| Formula | Space group | Case | Theory | Remark | Ionization potential (IP) [eV] | observed |
|---|---|---|---|---|---|---|
| zincblende FeN | #216 | (110) surface plane, 5.9 Å film | DFT-LDA | doubtful | 5.43 | - |
| beta-Si3N4 | #176 | (0001) surface plane, 4.4 Å film | DFT (PBEsol) | - | 5.89 | - |
| marcasite-type OsP2 | - | (010) surface plane, 17.7 Å film | DFT (PBEsol) | - | 5.49 | - |
| Si2CGe | Pmn21 | (100) surface, 8.4 Å film | DFT (PBEsol) | - | 4.78 | - |
| In2GaAsSb2 | #156 | (11-20) surface plane, 8.8 Å film | HSE06 hybrid DFT | - | 5.05 | - |
| sphalerite (ZnS) | - | (110) surface plane, 9.5 Å film | PBE0@PBE | - | 7.24 | ionisation energy = 7.5 eV ((110) face, photoemission) |
| Ba2PtH6 | #64 | (110) surface plane, 8.2 Å film | DFT (PBE) | - | 3.73 | - |
| Na3YCl6 | R-3 | (11-20) surface, 10.5 Å film | HSE06@PBE | - | 8.05 | - |
| Pb2SSe | #156 | (11-20) surface plane, 6.3 Å film | HSE06 hybrid DFT | - | 4.92 | - |
| GeSb2SeTe3 | - | sheet | DFT-LDA | doubtful | 4.35 | - |
| WS2 | - | free-standing 2D crystal | HSE06 hybrid DFT | - | 6.07 | - |
| GaAl2NAs2 | #44 | (100) surface plane, 7.6 Å film | DFT-LDA | - | 5.29 | - |
| Sn2SiGe3 | #156 | (11-20) surface plane, 8.4 Å film, hydrogen-capped | DFT (PBEsol) | - | 4.50 | - |
| MnBiSbTe4 | #160 | free-standing 2D crystal, 2 layers | DFT-LDA | doubtful | 4.60 | - |
| CdZnSe2 | #156 | (11-20) surface plane, 8.3 Å film | DFT-LDA | - | 6.06 | - |
| wurtzite InN | - | (11-20) surface plane, 10.6 Å film | r2SCAN meta-GGA | - | 5.47 | - |
| GeSi3 | #31 | (100) surface plane, 5.8 Å film, hydrogen-capped | DFT (PBEsol) | - | 4.74 | - |
| ScAlN2 | #166 | (11-20) surface plane, 7.6 Å film | DFT (PBE) | - | 3.69 | - |
| GaAlAs2 | #26 | (010) surface plane, 6.9 Å film | PBEsol+D3(BJ) | - | 5.18 | - |
| Ga2TeSe | - | free-standing 2D crystal | PBE+D3(BJ) | doubtful | 5.45 | - |
| Ga3Al2As5 | #44 | (100) surface plane, 4.1 Å film | HSE06@PBE | - | 5.82 | - |
| orthorhombic ZnSb | Pbca | (001) surface, 4.0 Å film | DFT (PBEsol) | - | 4.47 | - |
| Ga3As2Sb | #156 | (11-20) surface plane, 4.1 Å film | PBE+D3(BJ) | - | 5.04 | - |
| CuInO2 | #156 | (11-20) surface plane, 3.5 Å film | DFT (PBEsol) | - | 4.99 | - |